Simulation summary

As measured, Y2Fe14B (P42/mnm) has a saturation moment per atom of 1.85 μB (tetragonal, 4.2 K). MS2 predicts that Y2Fe14B [P42/mnm] has a magnetic moment of 1.9 μB per atom.

rev-vdW-DF2 gives CoSb2O6 [P42/mnm] (remark: in its own antiferromagnetic order) a magnetic moment of 0.0 μB per atom.

revTPSS gives sodium manganese trifluoride (NaMnF₃) [Pnma, #62] (remark: in its own antiferromagnetic order) a magnetic moment of 0.0 μB per atom.

DFT-PBE predicts that Mn₁₅Si₂₆ [I4̄2d, #122] has a magnetic moment of 0.0 μB per atom.

HSE06+D3 predicts that Ce₃Ga₃Ge₂O₁₀S₃ [P6̄2c, #190] has a magnetic moment of 0.0 μB per atom.

Measurements on VBO3 (R-3c) find a net moment of 0.362 μB/atom (from static magnetisation). HSE06+D3 predicts that calcite-type vanadium borate [R3̄c, #167] has a magnetic moment of 0.4 μB per atom.

rev-vdW-DF2 gives CdFe₂O₄ spinel ferrite (remark: in its own antiferromagnetic order) a magnetic moment of 0.0 μB per atom.

DFT (LDA) gives FeAl [Pm-3m] a magnetic moment of 0.3 μB per atom.

DFT-r2SCAN predicts that NiCO3 [R-3c] (remark: in its own antiferromagnetic order) has a magnetic moment of 0.0 μB per atom.

revTPSS predicts that C14 LaOs₂ has a magnetic moment of 0.0 μB per atom.

As measured, LiFePO4 (Pnma) has a saturation moment per atom of 0.6286 μB (orthorhombic olivine, single crystal, in a saturating field, 5 K, pulsed-field magnetization). revPBE+D3 predicts that LiFePO4 [Pnma] (remark: D3 may have made this false; in its own antiferromagnetic order) has a magnetic moment of 0.0 μB per atom.

optB86b-vdW gives diiron arsenide (Fe₂As) [P4/nmm, #129] (remark: in its own antiferromagnetic order) a magnetic moment of 0.0 μB per atom.

BEEF-vdW predicts that zircon-type gadolinium vanadate has a magnetic moment of 1.2 μB per atom.

B3LYP predicts that fluorite europium(II) fluoride (remark: in its own antiferromagnetic order) has a magnetic moment of 0.0 μB per atom.

As measured, CrTe2 (P-3m1) has a saturation moment per atom of 0.7 μB (magnetisation). DFT-r2SCAN predicts that 1T-chromium ditelluride has a magnetic moment of 0.8 μB per atom.

OFR2 gives HfAu2 [I4/mmm] a magnetic moment of 0.0 μB per atom.

DFT-PBE predicts that Ru2MnGe [Fm-3m] (remark: in its own antiferromagnetic order) has a magnetic moment of 0.0 μB per atom.

RPBE predicts that AuCu3-type uranium trialuminide (remark: in its own antiferromagnetic order) has a magnetic moment of 0.0 μB per atom.

PBE+D3 predicts that Heusler Pd2TiSn [Fm-3m] has a magnetic moment of 0.0 μB per atom.

r2SCAN+rVV10 gives OsO2 [P42/mnm] a magnetic moment of 0.0 μB per atom.

DFT-PBEsol predicts that LaV₂Al₂₀ [Fd3̄m, #227] has a magnetic moment of 0.0 μB per atom.

In experiments on Gd (P63/mmc), the saturation moment per atom is 7.55 μB (literature value for single crystal). vdW-DF2 gives alpha-gadolinium (remark: in its own antiferromagnetic order) a magnetic moment of 0.0 μB per atom.

r2SCAN0 predicts that D03 Fe₃Ga has a magnetic moment of 2.2 μB per atom.

vdW-DF3-opt2 gives berthierite (FeSb₂S₄) a magnetic moment of 0.0 μB per atom.

DFT-r2SCAN predicts that galaxite (manganese aluminate) (remark: in its own antiferromagnetic order) has a magnetic moment of 0.0 μB per atom.

In experiments on YFe2 (Fd-3m), the saturation moment per atom is 0.9667 μB (4.2 K, saturation magnetization). DFT (LDA) predicts that C15 YFe₂ has a magnetic moment of 0.9 μB per atom.

r2SCAN0 gives europium (Eu) [Im3̄m, #229] (remark: in its own antiferromagnetic order) a magnetic moment of 0.0 μB per atom.

When EuOs4Sb12 (Im-3) is measured, the saturation moment per atom is 0.353 μB (filled skutterudite, single crystal, printed per Eu). DFT-HSE06 predicts that skutterudite EuOs₄Sb₁₂ (remark: in its own antiferromagnetic order) has a magnetic moment of 0.0 μB per atom.

DFT (LDA) predicts that MnNi [P4/mmm, #123] (remark: in its own antiferromagnetic order) has a magnetic moment of 0.0 μB per atom.

DFT-r2SCAN gives Sc₃CrO₆ [R3̄, #148] (remark: in its own antiferromagnetic order) a magnetic moment of 0.0 μB per atom.

revPBE gives layered LiVO2 [R-3m] (remark: in its own antiferromagnetic order) a magnetic moment of 0.0 μB per atom.

SCAN gives Cr3B4 [Immm] (remark: in its own antiferromagnetic order) a magnetic moment of 0.0 μB per atom.